According to PBEsol, cubic IrPdCuGa (space group #216) (+2% biaxial strain in the (001) plane) has an electronic density of states near the Fermi level (within about 0.2 eV) of 0.348 states/eV per atom, a mean Fermi velocity ⟨v_F⟩ of 5.769 10⁵ m/s, an E(ε) − E(0) of 6.208 meV/atom and a half-trace of the in-plane stress tensor (compression negative) of 3.947 GPa.
According to OFR2, orthorhombic FeRuB2 (space group #44) has a formation energy from the elements of -0.23 eV atom⁻¹.
At the r2SCAN+SOC level, trigonal InGa2PSb2 (space group #156) (at 4 GPa) shows a volume of 26.2 Å³ per atom.
At the PBEsol level, rhombohedral AlGa4As5 (space group #160) shows a volume of 22.7 Å³ per atom.
According to PBEsol, orthorhombic MgHgS2 (space group #26) has a lowest optical-branch frequency at the BZ center (negative for an imaginary mode) of 24.27 cm^-1.
According to r²SCAN, tetragonal Hg3Zn2Te5 (space group #119) (+2.4% uniaxial strain along [001]) has a calculated lowest direct bandgap of 0.180 eV.
According to SCAN, cubic LiRbHgTe (space group #216) has a volume of 32.1 Å³ per atom.
According to r²SCAN, Hf2TiGeC4 (space group P3m1) has a volume of 14.3 Å³ per atom.
At the HSE06 level, Nb2Co3Cu (space group R-3m) shows a calculated bandgap energy of 0.00 eV.
At the GAM level, rhombohedral H4SnNBr3 (space group #146) shows an orientationally averaged effective hole mass (harmonic average) of 0.562 m0, a Voigt–Reuss–Hill shear modulus of 3.30 GPa, an isotropic Young's modulus in the Voigt–Reuss–Hill (VRH) scheme of 8.99 GPa, a C11 of 18.09 GPa and a C12 of 11.34 GPa.
According to SevenNet-l3i5 (machine-learned potential), cubic Ru2MnGa (space group #225) (on the lattice of Co2MnGa) (remark: without LO-TO splitting) has a maximum zone-center phonon frequency (no LO-TO splitting) of 272 cm^-1.
According to r²SCAN, orthorhombic SrZrO3 (space group #62) (+2.25% shear strain between [010] and [100]) has a low-frequency dielectric constant of 35.8. Measurements on unstrained SrZrO3 (Pnma) find a static permittivity of 30 (ceramic, at 7 GHz).
According to LAK, cubic Sr2FeTaO6 (space group #225) (remark: not the ground state) has a calculated bandgap energy of 1.43 eV. In experiments on Sr2FeTaO6 (alloy, Pnma), the band gap is 2.08 eV (nanostructure, diffuse reflectance).
According to PBEsol, tetragonal Rb2AsCl5 (space group #107) has a bulk modulus K of 12 GPa.
According to PET-OMAD-S (machine-learned potential), tetragonal RuRh3Al4 (space group #123) has a C44 of 112.5 GPa, a Poisson's ratio ν_H in the Hill approximation of 0.265, a longitudinal sound velocity v_l (polycrystalline) of 6.409 km/s, a transverse acoustic velocity v_T in polycrystalline form of 3.624 km/s and a Debye temperature from elastic wave velocities of 509.1 K.
According to LDA, monoclinic Sn3GeSe8 (space group #10) has a bulk modulus K of 39 GPa.